Computed values

MnPt3O8, neutral Va_O defect (next to 3 Pt) in a sheet, 36-atom supercell / HISS (remark: not the ground state) / theoretical max. energy gap near EF 3.037 eV / theoretical HOMO-LUMO energy gap ΔEHL 3.037 eV / net spin magnetic moment per cell 9 μ_B / maximum spin magnetic moment on a single atom 2.931 μ_B
H2CuSeO5 (P-1, triclinic), neutral F_i defect, 36-atom supercell / r²SCANh (remark: doubtful) / theoretical max. energy gap near EF 0.893 eV
Cd3HgZn2Te6 (Pm, monoclinic) / DFT (LDA) / theoretical max. energy gap near EF 0.231 eV / theoretical HOMO-LUMO energy gap ΔEHL 0.231 eV
akimotoite (MgSiO3) (R-3), Sb substituting for Si, 1 in 8 / DFT-HSE06 / theoretical max. energy gap near EF 3.477 eV / theoretical HOMO-LUMO energy gap ΔEHL 1.559 eV / net spin magnetic moment per cell 1 μ_B / maximum spin magnetic moment on a single atom 0.369 μ_B [experimental value: undoped MgSiO3 (enstatite, Pbca): band gap 8.8 eV (300 K, normal-incidence specular reflectance)]
K3V5O14 (P31m, trigonal), Ta_V defect (4-fold site), on 1 of 10 sublattice sites / MN12-SX / theoretical max. energy gap near EF 3.695 eV / theoretical HOMO-LUMO energy gap ΔEHL 3.695 eV
CaSn2S4 (Ama2, orthorhombic) / mTASK / theoretical max. energy gap near EF 2.395 eV / theoretical HOMO-LUMO energy gap ΔEHL 2.395 eV
wurtzite BeO (P63mc), Si substituting for Be, 1 in 24 / DFT (LDA) / theoretical max. energy gap near EF 3.446 eV / theoretical HOMO-LUMO energy gap ΔEHL 3.076 eV [experimental value: undoped BeO (P63mc): band gap 10.6 eV]
wurtzite CdTe (P63mc, hexagonal), Be_Cd defect, on 1 of 18 sublattice sites / DD-PBE0 / theoretical max. energy gap near EF 1.431 eV / theoretical HOMO-LUMO energy gap ΔEHL 1.431 eV [experimental value: CdTe (P63mc): band gap 1.47 eV (film, UV-Vis absorption)]
Li2SO4 (Cmcm, orthorhombic), neutral Va_Li defect (4-fold site), 42-atom supercell / DFT (LDA) / theoretical max. energy gap near EF 6.274 eV / theoretical HOMO-LUMO energy gap ΔEHL 0.000 eV
ZnGeO3 ilmenite, Na_Ge defect, on 1 of 8 sublattice sites / PBE0 (remark: doubtful) / theoretical max. energy gap near EF 2.746 eV
ScInGa2O6 (Cm, monoclinic), S_O defect (next to 3 Ga), on 1 of 18 sublattice sites / DFT-PBEsol / theoretical max. energy gap near EF 1.900 eV / theoretical HOMO-LUMO energy gap ΔEHL 1.900 eV
Tl2ZrBr6 (R-3, rhombohedral), Hf_Zr defect, on 1 of 4 sublattice sites / DFT-PBEsol / theoretical max. energy gap near EF 2.490 eV / theoretical HOMO-LUMO energy gap ΔEHL 2.490 eV
Ba2GeTe2F2 (P-4m2), neutral Te-on-Ge antisite, 28-atom cell / DFT-HSE06 / theoretical max. energy gap near EF 1.042 eV / theoretical HOMO-LUMO energy gap ΔEHL 1.042 eV
Cu2HgGeS2Se2 (Fmm2, orthorhombic) / DFT-HSE06 / theoretical max. energy gap near EF 0.899 eV / theoretical HOMO-LUMO energy gap ΔEHL 0.899 eV
ScTl2BiS4 (P2/m, monoclinic) / AK13 / theoretical max. energy gap near EF 1.988 eV / theoretical HOMO-LUMO energy gap ΔEHL 1.988 eV
BaSrS2O8 (P-3m1, trigonal), Te_S defect, on 1 of 6 sublattice sites / DFT-HSE06 / theoretical max. energy gap near EF 5.401 eV / theoretical HOMO-LUMO energy gap ΔEHL 5.401 eV
In6AlP6As (R3m) / DFT-HSE06 / theoretical max. energy gap near EF 1.228 eV / theoretical HOMO-LUMO energy gap ΔEHL 1.228 eV
In3Al2NP4 (Cm, monoclinic), neutral H_i defect, 30-atom supercell / DFT-HSE06 / theoretical max. energy gap near EF 0.574 eV / theoretical HOMO-LUMO energy gap ΔEHL 0.303 eV / net spin magnetic moment per cell 1 μ_B / maximum spin magnetic moment on a single atom 0.093 μ_B
In3GaP4 (R3m), Sb substituting for P (site 4 of 8), 1 in 24 / DFT-HSE06 / theoretical max. energy gap near EF 0.974 eV / theoretical HOMO-LUMO energy gap ΔEHL 0.974 eV [experimental value: In0.75Ga0.25P (P63mc): band gap 1.6 eV (nanostructure, 10 K, photoluminescence assigned to band-to-band emission)]
TiRuO3 (P21/m, monoclinic), Sn_Ti defect, on 1 of 8 sublattice sites / DFT-HSE06 / theoretical max. energy gap near EF 2.086 eV / theoretical HOMO-LUMO energy gap ΔEHL 2.086 eV
BaO2 (Cmce, orthorhombic), neutral Va_Ba defect (site 1 of 2), 24-atom supercell / DFT-PBEsol / theoretical max. energy gap near EF 2.936 eV / theoretical HOMO-LUMO energy gap ΔEHL 0.000 eV
RbYIn2Cl6 (R3) / SCAN+rVV10 / theoretical max. energy gap near EF 3.870 eV / theoretical HOMO-LUMO energy gap ΔEHL 3.870 eV
Cd2SnSiAs4 (I-4, tetragonal) / B3LYP / theoretical max. energy gap near EF 0.983 eV / theoretical HOMO-LUMO energy gap ΔEHL 0.983 eV
BaHgSnS4 (Ama2, orthorhombic), Ga_Sn defect, on 1 of 4 sublattice sites / DFT-r2SCAN / theoretical max. energy gap near EF 2.312 eV / theoretical HOMO-LUMO energy gap ΔEHL 0.000 eV [experimental value: undoped BaHgSnS4 (Ama2): band gap 2.77 eV (powder)]
YZnPS, Br_S defect in a sheet, on 1 of 8 sublattice sites / DFT-r2SCAN / theoretical max. energy gap near EF 1.202 eV / theoretical HOMO-LUMO energy gap ΔEHL 0.000 eV
TaS4 (C2/c, monoclinic), I_S defect (site 4 of 4), on 1 of 32 sublattice sites / HSE06+D3(BJ) / theoretical max. energy gap near EF 1.057 eV / theoretical HOMO-LUMO energy gap ΔEHL 0.000 eV
hexagonal WO3 (P6/mmm, hexagonal) / WC / theoretical max. energy gap near EF 0.593 eV / theoretical HOMO-LUMO energy gap ΔEHL 0.593 eV [experimental value: WO3 (hexagonal, P6/mmm): band gap 2.74 eV (nanostructure, UV-vis diffuse reflectance)]
YScAs2O8 (I-4m2), neutral Y-on-Sc antisite, 48-atom cell / DFT (LDA) / theoretical max. energy gap near EF 4.006 eV / theoretical HOMO-LUMO energy gap ΔEHL 4.006 eV
Ga3AlPAs3 (Pc, monoclinic) / DFT-HSE06 / theoretical max. energy gap near EF 0.396 eV / theoretical HOMO-LUMO energy gap ΔEHL 0.396 eV
RbSn2Cl5 (I4/mcm, tetragonal), Ga_Sn defect, 12.5% Ga doping / DFT-HSE06 (remark: doubtful) / theoretical max. energy gap near EF 1.854 eV
ZrICl (C2/m, monoclinic), Br_Cl defect, 5.56% Br doping / HISS / theoretical max. energy gap near EF 1.224 eV / theoretical HOMO-LUMO energy gap ΔEHL 1.224 eV
wurtzite ZnTe (P63mc) / EV93 / theoretical max. energy gap near EF 1.796 eV / theoretical HOMO-LUMO energy gap ΔEHL 1.796 eV [experimental value: ZnTe (P63mc): band gap 2.3 eV (nanostructure, micro-photoluminescence of single nanowires at room temperature)]